Relaxed structures from a DFT study of Ba on Nb's site in LiNbO3 (R3c)

They can include metastable forms and reference structures, such as a clean host or a free molecule. Learned potentials proposed many of the starting structures, and made any amorphous part.

A periodic cell (BaLi16Nb15O48, charge +3), relaxed in HSE06 with forces of up to 0.20 eV/Å left:
80
Lattice="-5.1376 -8.8986 0 -10.2753 0 0 -5.1376 -2.9662 -9.2559" pbc="T T T"
Li -5.141 -2.972 -9.124
Nb -18.01 -10.442 -8.619
Nb -12.777 -10.372 -8.616
Nb -15.45 -5.884 -8.62
Nb -10.272 -5.931 -8.464
O -9.311 -10.446 -7.757
O -14.67 -4.509 -7.764
O -6.842 -2.842 -7.763
O -14.512 -10.529 -7.681
O -17.268 -8.865 -7.684
O -12.252 -8.834 -7.735
O -14.458 -7.308 -7.678
O -6.773 -6.2 -7.735
O -11.796 -2.767 -7.735
O -9.263 -7.215 -7.556
O -11.892 -6.177 -7.562
O -9.671 -4.418 -7.554
Li -10.319 -8.853 -7.177
Li -7.715 -4.511 -7.184
Li -12.78 -4.433 -7.195
Li -15.411 -8.903 -6.991
Nb -7.603 -7.642 -6.363
Nb -13.093 -7.395 -6.358
Nb -10.131 -2.762 -6.356
Ba -5.133 -2.964 -5.874
O -11.182 -9.454 -5.419
O -11.26 -8.002 -5.399
O -7.987 -5.744 -5.405
O -6.766 -4.955 -5.425
O -11.574 -4.062 -5.408
O -12.868 -3.399 -5.423
O -16.037 -10.309 -5.341
O -13.891 -8.739 -5.346
O -8.656 -8.702 -5.286
O -16.323 -7.668 -5.335
O -13.494 -5.955 -5.285
O -8.68 -3.139 -5.285
Li -12.956 -10.244 -4.538
Li -5.204 -6.1 -4.54
Li -12.663 -1.461 -4.53
Li -10.284 -5.935 -4.381
Nb -15.41 -8.897 -3.887
Nb -10.181 -8.867 -3.731
Nb -12.859 -4.545 -3.73
Nb -7.779 -4.388 -3.734
O -9.536 -7.264 -3.091
O -11.796 -5.907 -3.091
O -9.487 -4.63 -3.093
O -4.344 -4.611 -3.132
O -6.956 -2.834 -3.128
O -4.11 -1.464 -3.136
O -6.781 -9.185 -3.034
O -14.829 -7.339 -3.031
O -9.212 -1.286 -3.03
O -11.798 -9.067 -2.872
O -6.799 -5.69 -2.875
O -12.223 -3.05 -2.873
Li -12.848 -7.446 -2.33
Li -7.675 -7.405 -2.335
Li -10.296 -2.949 -2.331
Li -5.135 -2.972 -2.172
Nb -10.275 -5.934 -1.553
Nb -5.131 -5.924 -1.564
Nb -7.702 -1.497 -1.568
Nb -2.582 -1.48 -1.562
O -8.426 -8.85 -0.797
O -11.262 -7.266 -0.754
O -13.726 -6.086 -0.798
O -8.626 -6.125 -0.754
O -10.932 -4.41 -0.759
O -8.683 -2.872 -0.801
O -13.495 -8.867 -0.715
O -6.127 -7.261 -0.72
O -5.73 -4.415 -0.653
O -3.596 -2.763 -0.657
O -11.208 -1.678 -0.714
O -6.096 -1.735 -0.646
Li -7.681 -4.499 -0.054
Li -12.81 -4.409 -0.058
Li -10.333 -8.891 -0.05

A periodic cell (BaLi16Nb15O48, charge +2, net moment 1 μB), relaxed in HSE06 with forces of up to 0.15 eV/Å left:
80
Lattice="-5.1376 -8.8986 0 -10.2753 0 0 -5.1376 -2.9662 -9.2559" pbc="T T T"
Li -12.82 -7.429 -9.226
Li -5.153 -3.031 -9.128
Nb -18.012 -10.441 -8.62
Nb -12.748 -10.352 -8.597
Nb -15.379 -5.969 -8.597
Nb -10.265 -5.932 -8.491
O -6.762 -6.206 -7.756
O -14.66 -4.497 -7.836
O -11.783 -2.773 -7.754
O -6.834 -2.846 -7.768
O -14.488 -10.515 -7.67
O -9.287 -10.448 -7.727
O -17.237 -8.874 -7.702
O -12.209 -8.837 -7.686
O -14.378 -7.276 -7.664
O -9.257 -7.22 -7.596
O -11.905 -6.151 -7.631
O -9.663 -4.414 -7.583
Li -7.702 -4.524 -7.235
Li -12.777 -4.439 -7.233
Li -10.297 -8.876 -6.986
Li -15.331 -8.849 -6.973
Nb -7.584 -7.635 -6.403
Nb -10.138 -2.761 -6.377
Nb -12.912 -7.384 -6.231
Ba -5.097 -3.082 -5.877
O -16.03 -10.303 -5.353
O -11.167 -9.785 -5.387
O -16.316 -7.671 -5.355
O -8.003 -5.764 -5.422
O -6.789 -4.967 -5.442
O -11.565 -4.063 -5.416
O -12.85 -3.387 -5.45
O -13.864 -8.709 -5.332
O -8.667 -8.679 -5.347
O -11.222 -7.598 -5.304
O -13.541 -5.912 -5.297
O -8.704 -3.158 -5.291
Li -17.838 -10.32 -4.558
Li -12.927 -10.274 -4.581
Li -15.478 -6.115 -4.553
Li -10.354 -6.027 -4.429
Nb -15.413 -8.898 -3.902
Nb -10.27 -8.85 -3.837
Nb -12.876 -4.536 -3.747
Nb -7.803 -4.405 -3.748
O -4.151 -1.408 -3.191
O -6.791 -9.168 -3.053
O -9.567 -7.285 -3.082
O -11.84 -5.879 -3.053
O -9.508 -4.649 -3.108
O -4.358 -4.6 -3.132
O -6.985 -2.859 -3.125
O -14.835 -7.34 -3.036
O -9.237 -1.294 -3.045
O -11.858 -9.059 -2.897
O -6.812 -5.71 -2.894
O -12.242 -3.033 -2.9
Li -7.708 -7.43 -2.356
Li -12.863 -7.437 -2.318
Li -10.319 -2.96 -2.308
Li -5.138 -2.934 -2.209
Nb -10.253 -5.962 -1.567
Nb -5.147 -5.916 -1.572
Nb -7.706 -1.485 -1.59
Nb -2.578 -1.462 -1.582
O -8.41 -8.841 -0.787
O -11.262 -7.272 -0.768
O -13.741 -6.086 -0.794
O -10.914 -4.418 -0.774
O -8.691 -2.87 -0.829
O -13.507 -8.861 -0.721
O -6.119 -7.261 -0.717
O -8.618 -6.119 -0.735
O -5.751 -4.41 -0.675
O -3.62 -2.761 -0.699
O -11.238 -1.695 -0.73
O -6.101 -1.718 -0.679
Li -10.321 -8.894 -0.09
Li -12.801 -4.384 -0.106

A periodic cell (BaLi16Nb15O48, charge +1), relaxed in HSE06 with forces of up to 0.13 eV/Å left:
80
Lattice="-5.1376 -8.8986 0 -10.2753 0 0 -5.1376 -2.9662 -9.2559" pbc="T T T"
Li -12.833 -7.412 -9.202
Li -5.162 -3.063 -9.129
Nb -18.02 -10.442 -8.617
Nb -12.731 -10.335 -8.577
Nb -15.37 -6.007 -8.632
Nb -10.262 -5.939 -8.502
O -14.66 -4.509 -7.899
O -6.774 -6.212 -7.777
O -6.833 -2.852 -7.772
O -11.776 -2.776 -7.761
O -14.479 -10.509 -7.662
O -9.28 -10.462 -7.704
O -17.23 -8.883 -7.705
O -14.372 -7.268 -7.684
O -11.927 -6.132 -7.671
O -12.192 -8.838 -7.636
O -9.269 -7.228 -7.61
O -9.66 -4.417 -7.591
Li -7.695 -4.531 -7.272
Li -12.795 -4.431 -7.246
Li -15.287 -8.826 -6.962
Li -10.315 -8.929 -6.897
Nb -7.577 -7.627 -6.423
Nb -10.134 -2.76 -6.382
Nb -12.841 -7.327 -6.185
Ba -5.091 -3.169 -5.874
O -6.823 -4.984 -5.453
O -12.833 -3.364 -5.464
O -16.018 -10.293 -5.36
O -8.668 -8.652 -5.361
O -16.311 -7.667 -5.369
O -8.034 -5.781 -5.42
O -11.557 -4.054 -5.416
O -11.077 -9.909 -5.303
O -13.834 -8.674 -5.322
O -11.23 -7.387 -5.304
O -13.603 -5.848 -5.311
O -8.706 -3.16 -5.294
Li -17.846 -10.3 -4.551
Li -12.859 -10.253 -4.617
Li -15.483 -6.123 -4.558
Li -10.328 -6.007 -4.405
Nb -15.391 -8.896 -3.912
Nb -10.342 -8.921 -3.945
Nb -12.891 -4.534 -3.757
Nb -7.809 -4.404 -3.749
O -6.776 -9.15 -3.064
O -9.615 -7.274 -3.084
O -9.51 -4.638 -3.116
O -4.37 -4.585 -3.117
O -6.986 -2.876 -3.11
O -4.128 -1.366 -3.148
O -9.247 -1.302 -3.053
O -14.832 -7.331 -3.036
O -11.88 -5.857 -3.025
O -11.906 -9.059 -2.91
O -6.817 -5.721 -2.901
O -12.258 -3.023 -2.92
Li -7.758 -7.443 -2.402
Li -12.863 -7.437 -2.311
Li -10.344 -2.974 -2.297
Li -5.131 -2.907 -2.219
Nb -10.234 -6.02 -1.597
Nb -5.152 -5.915 -1.574
Nb -7.706 -1.472 -1.604
Nb -2.598 -1.444 -1.599
O -8.688 -2.872 -0.856
O -8.402 -8.831 -0.771
O -11.27 -7.285 -0.762
O -13.752 -6.088 -0.785
O -10.895 -4.438 -0.805
O -11.25 -1.707 -0.763
O -13.518 -8.859 -0.717
O -6.11 -7.257 -0.702
O -8.606 -6.128 -0.72
O -5.764 -4.412 -0.677
O -3.63 -2.759 -0.705
O -6.102 -1.708 -0.692
Li -10.316 -8.899 -0.104
Li -12.78 -4.379 -0.147

A periodic cell (BaLi16Nb15O48, net moment 1 μB), relaxed in HSE06 with forces of up to 0.19 eV/Å left:
80
Lattice="-5.1376 -8.8986 0 -10.2753 0 0 -5.1376 -2.9662 -9.2559" pbc="T T T"
Li -10.285 -2.968 -9.254
Li -12.82 -7.441 -9.237
Li -5.197 -3.038 -9.116
Nb -18.022 -10.475 -8.593
Nb -15.358 -6.007 -8.624
Nb -12.844 -10.352 -8.549
Nb -10.266 -5.943 -8.52
O -14.667 -4.522 -7.869
O -6.781 -6.223 -7.79
O -6.828 -2.859 -7.832
O -9.296 -10.459 -7.709
O -17.232 -8.908 -7.691
O -12.21 -8.837 -7.651
O -14.39 -7.294 -7.692
O -11.923 -6.13 -7.686
O -11.8 -2.807 -7.709
O -14.491 -10.592 -7.642
O -9.269 -7.237 -7.629
O -9.631 -4.418 -7.643
Li -7.703 -4.53 -7.315
Li -15.292 -8.914 -6.964
Li -12.822 -4.44 -7.033
Li -10.331 -8.938 -6.922
Nb -7.574 -7.626 -6.429
Nb -12.83 -7.347 -6.209
Nb -10.229 -2.926 -6.238
Ba -5.206 -3.169 -5.878
O -6.849 -5.019 -5.475
O -8.674 -8.643 -5.365
O -16.31 -7.675 -5.373
O -13.573 -5.836 -5.385
O -8.063 -5.805 -5.411
O -13.116 -3.169 -5.415
O -16 -10.323 -5.339
O -11.096 -9.883 -5.297
O -13.836 -8.672 -5.319
O -11.228 -7.388 -5.313
O -11.246 -4.274 -5.316
O -8.642 -3.136 -5.291
Li -17.889 -10.297 -4.595
Li -12.881 -10.252 -4.626
Li -15.416 -6.116 -4.58
Li -10.381 -5.916 -4.465
Nb -15.393 -8.896 -3.917
Nb -10.343 -8.895 -3.94
Nb -12.823 -4.458 -3.854
Nb -7.794 -4.391 -3.757
O -4.3 -4.571 -3.187
O -6.774 -9.125 -3.069
O -14.815 -7.325 -3.051
O -9.62 -7.249 -3.097
O -9.464 -4.612 -3.071
O -6.968 -2.869 -3.1
O -4.136 -1.334 -3.137
O -11.873 -5.817 -3.032
O -9.242 -1.294 -3.047
O -11.913 -9.036 -2.904
O -6.792 -5.709 -2.92
O -12.212 -2.984 -2.92
Li -7.759 -7.417 -2.375
Li -12.864 -7.391 -2.325
Li -10.322 -2.967 -2.275
Li -5.098 -2.932 -2.244
Nb -10.265 -6.023 -1.613
Nb -5.144 -5.929 -1.585
Nb -7.688 -1.462 -1.597
Nb -2.585 -1.444 -1.612
O -8.396 -8.821 -0.791
O -13.746 -6.103 -0.782
O -10.897 -4.434 -0.808
O -8.683 -2.86 -0.846
O -11.243 -1.692 -0.755
O -13.526 -8.867 -0.704
O -11.271 -7.291 -0.743
O -6.113 -7.218 -0.709
O -8.625 -6.136 -0.732
O -5.745 -4.387 -0.715
O -3.611 -2.758 -0.725
O -6.087 -1.691 -0.697
Li -12.781 -4.387 -0.174

A periodic cell (BaLi16Nb15O48, charge -1), relaxed in HSE06 with forces of up to 0.13 eV/Å left:
80
Lattice="-5.1376 -8.8986 0 -10.2753 0 0 -5.1376 -2.9662 -9.2559" pbc="T T T"
Li -5.156 -2.943 -9.091
Nb -17.904 -10.361 -8.619
Nb -12.903 -10.377 -8.569
Nb -10.29 -5.891 -8.581
Nb -15.363 -5.912 -8.514
O -9.3 -10.466 -7.932
O -6.874 -2.877 -7.859
O -9.237 -7.225 -7.759
O -14.515 -10.562 -7.672
O -17.297 -8.864 -7.69
O -14.386 -7.251 -7.658
O -11.902 -6.169 -7.675
O -14.703 -4.454 -7.74
O -9.613 -4.404 -7.709
O -11.807 -2.815 -7.701
O -12.14 -8.936 -7.57
O -6.8 -6.15 -7.632
Li -10.184 -8.81 -7.481
Li -15.383 -8.908 -6.959
Li -7.673 -4.406 -6.951
Li -12.921 -4.35 -6.897
Nb -7.681 -7.34 -6.338
Nb -10.294 -3.024 -6.255
Nb -12.789 -7.398 -6.208
Ba -5.325 -2.578 -5.9
O -8.774 -8.874 -5.508
O -13.902 -8.672 -5.369
O -11.151 -4.359 -5.356
O -8.609 -3.228 -5.413
O -15.971 -10.378 -5.321
O -16.41 -7.681 -5.335
O -11.157 -7.526 -5.317
O -8.515 -6.091 -5.307
O -13.471 -5.915 -5.338
O -6.379 -4.67 -5.295
O -13.367 -3.218 -5.296
Li -15.392 -5.957 -4.655
Li -8.224 -1.538 -4.73
Li -12.69 -1.549 -4.631
Li -10.323 -5.853 -4.547
O -11.663 -9.792 -4.322
Nb -9.978 -8.732 -4.021
Nb -15.425 -8.856 -3.929
Nb -7.63 -4.545 -3.938
Nb -12.866 -4.371 -3.937
O -11.848 -9.099 -3.068
O -6.771 -9.11 -3.051
O -14.764 -7.355 -3.066
O -11.784 -5.772 -3.068
O -4.253 -4.618 -3.087
O -9.24 -1.307 -3.072
O -4.108 -1.315 -3.145
O -9.507 -7.341 -2.981
O -9.395 -4.69 -3.047
O -7.057 -3.025 -3.003
O -6.742 -5.847 -2.926
O -12.155 -2.926 -2.94
Li -10.27 -2.996 -2.366
Li -12.828 -7.28 -2.344
Li -5.12 -2.94 -2.29
Li -7.672 -7.397 -2.193
Nb -5.14 -5.929 -1.611
Nb -10.295 -5.822 -1.647
Nb -7.743 -1.562 -1.622
Nb -2.532 -1.478 -1.596
O -13.407 -8.901 -0.812
O -8.384 -8.828 -0.822
O -11.275 -7.256 -0.824
O -13.725 -6.106 -0.825
O -3.592 -2.773 -0.761
O -6.07 -1.725 -0.756
O -6.117 -7.226 -0.718
O -8.653 -6.106 -0.709
O -10.949 -4.373 -0.704
O -5.767 -4.42 -0.703
O -8.728 -2.856 -0.738
O -11.212 -1.668 -0.69
Li -10.293 -8.872 -0.094
Li -2.588 -4.423 -0.089
Li -7.709 -4.477 -0.016

A periodic cell (BaLi16Nb15O48, charge -3), relaxed in HSE06 with forces of up to 0.15 eV/Å left:
80
Lattice="-5.1376 -8.8986 0 -10.2753 0 0 -5.1376 -2.9662 -9.2559" pbc="T T T"
Li -5.141 -2.968 -9.087
Nb -17.938 -10.354 -8.558
Nb -12.887 -10.356 -8.556
Nb -15.407 -5.985 -8.557
Nb -10.273 -5.933 -8.544
O -9.309 -10.434 -7.839
O -14.652 -4.522 -7.834
O -6.858 -2.848 -7.842
O -14.505 -10.561 -7.667
O -17.3 -8.857 -7.665
O -12.217 -8.809 -7.683
O -14.431 -7.288 -7.661
O -9.295 -7.272 -7.687
O -6.812 -6.185 -7.685
O -11.923 -6.119 -7.689
O -9.605 -4.417 -7.687
O -11.791 -2.811 -7.681
Li -10.307 -8.926 -6.971
Li -7.665 -4.468 -6.972
Li -12.844 -4.411 -6.967
Li -15.41 -8.905 -6.948
Nb -12.811 -7.375 -6.211
Nb -7.759 -7.408 -6.214
Nb -10.258 -3.017 -6.21
Ba -5.136 -2.96 -5.912
O -8.723 -8.794 -5.398
O -13.528 -5.849 -5.397
O -8.577 -3.16 -5.392
O -15.981 -10.355 -5.321
O -11.233 -9.808 -5.287
O -13.868 -8.666 -5.319
O -16.395 -7.679 -5.311
O -11.231 -7.375 -5.303
O -8.549 -6.039 -5.311
O -6.444 -4.82 -5.287
O -11.047 -4.39 -5.311
O -13.151 -3.169 -5.284
Li -17.897 -10.316 -4.632
Li -12.939 -10.339 -4.626
Li -15.403 -6.034 -4.625
Li -10.272 -5.935 -4.495
Nb -15.411 -8.899 -3.931
Nb -10.353 -8.919 -3.928
Nb -7.652 -4.506 -3.927
Nb -12.816 -4.371 -3.924
O -6.783 -9.139 -3.054
O -14.789 -7.358 -3.053
O -9.628 -7.345 -3.051
O -9.379 -4.678 -3.053
O -4.24 -4.603 -3.13
O -7.001 -2.928 -3.122
O -4.171 -1.377 -3.128
O -9.252 -1.31 -3.05
O -11.816 -5.791 -3.049
O -11.915 -9.043 -2.874
O -6.766 -5.8 -2.875
O -12.14 -2.968 -2.87
Li -7.782 -7.424 -2.295
Li -12.814 -7.35 -2.296
Li -10.225 -3.032 -2.293
Li -5.134 -2.971 -2.28
Nb -10.278 -5.934 -1.69
Nb -5.142 -5.942 -1.601
Nb -7.712 -1.476 -1.602
Nb -2.559 -1.483 -1.6
O -8.395 -8.837 -0.806
O -11.281 -7.249 -0.756
O -8.638 -6.154 -0.754
O -13.728 -6.114 -0.803
O -10.905 -4.411 -0.754
O -8.707 -2.857 -0.807
O -13.494 -8.908 -0.697
O -6.093 -7.236 -0.703
O -5.75 -4.398 -0.727
O -3.595 -2.785 -0.727
O -11.243 -1.663 -0.695
O -6.074 -1.722 -0.718
Li -10.3 -8.874 -0.016
Li -7.711 -4.486 -0.022
Li -12.808 -4.44 -0.02

A periodic cell (BaLi16Nb15O48, charge -2, net moment 1 μB), relaxed in HSE06 with forces of up to 0.17 eV/Å left:
80
Lattice="-5.1376 -8.8986 0 -10.2753 0 0 -5.1376 -2.9662 -9.2559" pbc="T T T"
Li -17.969 -7.411 -9.247
Li -5.131 -2.938 -9.067
Nb -17.928 -10.365 -8.572
Nb -12.9 -10.375 -8.575
Nb -15.418 -5.939 -8.527
Nb -10.278 -5.928 -8.536
O -9.301 -10.449 -7.849
O -14.676 -4.501 -7.76
O -6.846 -2.828 -7.824
O -14.507 -10.567 -7.666
O -17.309 -8.861 -7.66
O -12.244 -8.79 -7.747
O -9.287 -7.275 -7.687
O -6.806 -6.181 -7.659
O -11.91 -6.125 -7.665
O -9.595 -4.421 -7.689
O -11.786 -2.814 -7.684
O -14.441 -7.278 -7.639
Li -10.298 -8.905 -7.087
Li -7.654 -4.451 -6.964
Li -15.44 -8.926 -6.945
Li -12.85 -4.414 -6.949
Nb -12.88 -7.433 -6.262
Nb -7.769 -7.426 -6.213
Nb -10.26 -3.027 -6.212
Ba -5.167 -2.854 -5.861
O -11.306 -9.635 -5.429
O -8.733 -8.818 -5.378
O -13.478 -5.913 -5.385
O -8.582 -3.159 -5.392
O -15.996 -10.374 -5.314
O -13.904 -8.693 -5.346
O -16.405 -7.685 -5.308
O -11.236 -7.534 -5.288
O -8.537 -6.051 -5.296
O -6.427 -4.786 -5.297
O -11.049 -4.41 -5.317
O -13.177 -3.216 -5.297
Li -17.883 -10.355 -4.642
Li -12.993 -10.341 -4.621
Li -15.399 -6.027 -4.633
Li -10.275 -5.944 -4.498
Nb -15.434 -8.901 -3.919
Nb -7.643 -4.515 -3.94
Nb -12.799 -4.386 -3.924
Nb -10.265 -8.853 -3.847
O -14.784 -7.374 -3.058
O -11.78 -5.817 -3.066
O -4.221 -4.625 -3.134
O -6.997 -2.912 -3.148
O -4.183 -1.405 -3.146
O -6.794 -9.142 -3.044
O -9.564 -7.368 -3.03
O -9.374 -4.685 -3.036
O -9.248 -1.305 -3.048
O -11.867 -9.058 -2.911
O -6.752 -5.793 -2.887
O -12.132 -2.964 -2.881
Li -12.803 -7.364 -2.311
Li -7.72 -7.408 -2.253
Li -10.207 -3.009 -2.312
Li -5.138 -2.997 -2.263
Nb -10.294 -5.87 -1.651
Nb -5.127 -5.945 -1.608
Nb -7.708 -1.494 -1.609
Nb -2.539 -1.502 -1.587
O -8.392 -8.851 -0.805
O -11.265 -7.243 -0.768
O -13.722 -6.118 -0.802
O -8.65 -6.147 -0.766
O -8.704 -2.845 -0.778
O -13.469 -8.911 -0.718
O -6.097 -7.238 -0.721
O -10.931 -4.394 -0.723
O -5.735 -4.401 -0.732
O -3.576 -2.79 -0.724
O -11.226 -1.658 -0.674
O -6.068 -1.732 -0.721
Li -7.691 -4.501 -0.051
Li -10.305 -8.88 -0.015

A periodic cell (BaLi16Nb15O48, charge +3), relaxed in DD-RSH-CAM with forces of up to 0.14 eV/Å left:
80
Lattice="-5.1376 -8.8986 0 -10.2753 0 0 -5.1376 -2.9662 -9.2559" pbc="T T T"
Li -5.142 -2.972 -9.137
Nb -18 -10.437 -8.617
Nb -12.787 -10.369 -8.615
Nb -15.448 -5.893 -8.616
Nb -10.273 -5.93 -8.469
O -9.302 -10.443 -7.773
O -14.671 -4.517 -7.779
O -6.849 -2.835 -7.778
O -14.504 -10.549 -7.667
O -17.289 -8.861 -7.669
O -12.263 -8.845 -7.726
O -14.444 -7.292 -7.664
O -6.759 -6.203 -7.726
O -11.8 -2.754 -7.725
O -9.251 -7.198 -7.563
O -11.882 -6.196 -7.568
O -9.692 -4.417 -7.561
Li -10.318 -8.844 -7.18
Li -7.723 -4.514 -7.187
Li -12.773 -4.439 -7.197
Li -15.412 -8.902 -6.999
Nb -7.599 -7.633 -6.363
Nb -13.085 -7.399 -6.358
Nb -10.14 -2.767 -6.357
Ba -5.133 -2.965 -5.895
O -11.171 -9.449 -5.411
O -11.268 -8.016 -5.397
O -7.971 -5.745 -5.405
O -6.777 -4.948 -5.416
O -11.582 -4.047 -5.406
O -12.869 -3.41 -5.414
O -16.019 -10.314 -5.341
O -13.894 -8.722 -5.346
O -8.657 -8.669 -5.291
O -16.335 -7.68 -5.336
O -13.465 -5.972 -5.289
O -8.71 -3.156 -5.289
Li -12.968 -10.234 -4.542
Li -15.482 -6.115 -4.543
Li -12.648 -1.456 -4.534
Li -10.282 -5.935 -4.35
Nb -15.412 -8.897 -3.891
Nb -10.182 -8.866 -3.736
Nb -12.858 -4.546 -3.735
Nb -7.782 -4.391 -3.74
O -9.559 -7.271 -3.079
O -11.789 -5.885 -3.078
O -9.472 -4.647 -3.08
O -4.33 -4.632 -3.129
O -6.983 -2.838 -3.125
O -4.099 -1.439 -3.134
O -6.764 -9.209 -3.038
O -14.859 -7.342 -3.036
O -9.2 -1.259 -3.035
O -11.781 -9.076 -2.869
O -6.8 -5.67 -2.872
O -12.24 -3.061 -2.869
Li -12.843 -7.445 -2.334
Li -7.679 -7.401 -2.339
Li -10.298 -2.954 -2.335
Li -5.135 -2.971 -2.178
Nb -5.134 -5.923 -1.568
Nb -7.7 -1.493 -1.57
Nb -2.582 -1.483 -1.567
Nb -10.274 -5.935 -1.541
O -8.403 -8.853 -0.804
O -13.739 -6.104 -0.804
O -8.692 -2.851 -0.808
O -13.472 -8.865 -0.712
O -11.266 -7.248 -0.743
O -6.14 -7.24 -0.717
O -8.64 -6.138 -0.743
O -10.915 -4.415 -0.747
O -5.709 -4.419 -0.656
O -3.602 -2.743 -0.66
O -11.219 -1.699 -0.71
O -6.11 -1.751 -0.649
Li -10.336 -8.893 -0.056
Li -7.677 -4.501 -0.06
Li -12.81 -4.405 -0.064

A periodic cell (BaLi16Nb15O48, charge +2, net moment 1 μB), relaxed in DD-RSH-CAM with forces of up to 0.11 eV/Å left:
80
Lattice="-5.1376 -8.8986 0 -10.2753 0 0 -5.1376 -2.9662 -9.2559" pbc="T T T"
Li -12.809 -7.431 -9.212
Li -5.151 -3.042 -9.142
Nb -18.008 -10.437 -8.626
Nb -12.748 -10.353 -8.592
Nb -15.366 -5.984 -8.597
Nb -10.262 -5.928 -8.505
O -14.647 -4.512 -7.864
O -6.842 -2.847 -7.784
O -14.478 -10.536 -7.654
O -9.272 -10.452 -7.742
O -17.261 -8.868 -7.69
O -12.211 -8.857 -7.663
O -14.362 -7.259 -7.658
O -6.738 -6.205 -7.742
O -11.792 -2.759 -7.746
O -9.235 -7.191 -7.611
O -11.888 -6.167 -7.634
O -9.683 -4.408 -7.598
Li -7.712 -4.528 -7.24
Li -12.758 -4.449 -7.239
Li -10.287 -8.871 -6.985
Li -15.313 -8.842 -6.978
Nb -7.582 -7.622 -6.41
Nb -10.149 -2.764 -6.38
Nb -12.88 -7.377 -6.209
Ba -5.082 -3.126 -5.928
O -16.014 -10.304 -5.357
O -11.177 -9.858 -5.375
O -8.686 -8.639 -5.367
O -16.33 -7.681 -5.358
O -7.982 -5.761 -5.422
O -6.796 -4.964 -5.426
O -11.574 -4.047 -5.412
O -12.845 -3.393 -5.434
O -13.861 -8.69 -5.329
O -11.234 -7.598 -5.292
O -13.523 -5.912 -5.293
O -8.744 -3.184 -5.294
Li -17.826 -10.303 -4.559
Li -12.957 -10.278 -4.577
Li -15.476 -6.142 -4.553
Li -10.391 -6.046 -4.398
Nb -15.41 -8.896 -3.913
Nb -10.276 -8.83 -3.844
Nb -12.877 -4.534 -3.745
Nb -7.808 -4.412 -3.75
O -4.151 -1.371 -3.205
O -6.773 -9.194 -3.066
O -9.586 -7.29 -3.063
O -9.496 -4.665 -3.093
O -4.346 -4.616 -3.126
O -7.019 -2.864 -3.122
O -9.224 -1.264 -3.052
O -14.872 -7.339 -3.044
O -11.842 -5.858 -3.038
O -11.841 -9.063 -2.904
O -6.82 -5.692 -2.885
O -12.261 -3.038 -2.894
Li -12.858 -7.436 -2.318
Li -7.71 -7.43 -2.347
Li -10.327 -2.963 -2.3
Li -5.138 -2.925 -2.212
Nb -10.253 -5.955 -1.557
Nb -5.149 -5.914 -1.575
Nb -7.706 -1.486 -1.598
Nb -2.571 -1.458 -1.588
O -8.385 -8.838 -0.8
O -11.262 -7.251 -0.756
O -13.756 -6.104 -0.803
O -10.9 -4.421 -0.76
O -8.7 -2.849 -0.84
O -13.48 -8.861 -0.722
O -6.131 -7.235 -0.708
O -8.638 -6.13 -0.713
O -5.728 -4.411 -0.674
O -3.628 -2.732 -0.706
O -11.251 -1.707 -0.731
O -6.117 -1.732 -0.687
Li -10.319 -8.896 -0.1
Li -12.802 -4.368 -0.111

A periodic cell (BaLi16Nb15O48, charge +1), relaxed in DD-RSH-CAM:
80
Lattice="-5.1376 -8.8986 0 -10.2753 0 0 -5.1376 -2.9662 -9.2559" pbc="T T T"
Li -12.828 -7.412 -9.201
Li -5.162 -3.073 -9.141
Nb -18.014 -10.439 -8.617
Nb -12.737 -10.333 -8.579
Nb -15.368 -6.012 -8.634
Nb -10.259 -5.935 -8.506
O -14.659 -4.52 -7.92
O -6.756 -6.216 -7.768
O -11.78 -2.761 -7.752
O -6.84 -2.846 -7.789
O -9.269 -10.465 -7.721
O -17.256 -8.876 -7.696
O -14.367 -7.257 -7.685
O -11.912 -6.147 -7.667
O -14.471 -10.528 -7.65
O -12.206 -8.85 -7.628
O -9.253 -7.198 -7.61
O -9.678 -4.412 -7.6
Li -7.7 -4.533 -7.278
Li -12.785 -4.436 -7.255
Li -15.281 -8.824 -6.968
Li -10.316 -8.932 -6.893
Nb -7.575 -7.618 -6.422
Nb -10.14 -2.763 -6.38
Nb -12.842 -7.324 -6.183
Ba -5.087 -3.18 -5.899
O -12.834 -3.373 -5.452
O -16 -10.296 -5.361
O -8.672 -8.621 -5.365
O -16.323 -7.676 -5.371
O -8.01 -5.777 -5.42
O -6.828 -4.974 -5.442
O -11.567 -4.038 -5.413
O -11.055 -9.914 -5.285
O -13.839 -8.658 -5.32
O -11.248 -7.402 -5.293
O -13.586 -5.855 -5.309
O -8.732 -3.176 -5.298
Li -12.854 -10.235 -4.62
Li -15.479 -6.14 -4.564
Li -17.831 -10.294 -4.55
Li -10.348 -6.032 -4.388
Nb -15.392 -8.896 -3.916
Nb -10.336 -8.923 -3.936
Nb -12.89 -4.531 -3.759
Nb -7.812 -4.407 -3.753
O -6.762 -9.174 -3.07
O -9.636 -7.275 -3.074
O -9.496 -4.657 -3.106
O -4.356 -4.604 -3.112
O -7.015 -2.879 -3.107
O -9.235 -1.272 -3.054
O -4.12 -1.343 -3.141
O -14.862 -7.332 -3.042
O -11.875 -5.838 -3.021
O -11.888 -9.068 -2.906
O -6.819 -5.701 -2.897
O -12.278 -3.029 -2.914
Li -7.764 -7.443 -2.409
Li -12.856 -7.437 -2.321
Li -10.35 -2.982 -2.296
Li -5.131 -2.909 -2.218
Nb -10.235 -6.021 -1.593
Nb -5.155 -5.913 -1.576
Nb -7.705 -1.473 -1.606
Nb -2.597 -1.445 -1.6
O -8.697 -2.856 -0.864
O -8.382 -8.833 -0.781
O -11.273 -7.266 -0.753
O -13.764 -6.107 -0.794
O -10.879 -4.441 -0.799
O -11.264 -1.722 -0.766
O -13.494 -8.86 -0.717
O -6.122 -7.232 -0.697
O -8.626 -6.144 -0.71
O -5.74 -4.413 -0.676
O -3.636 -2.737 -0.703
O -6.116 -1.724 -0.694
Li -12.777 -4.373 -0.152
Li -10.319 -8.9 -0.113
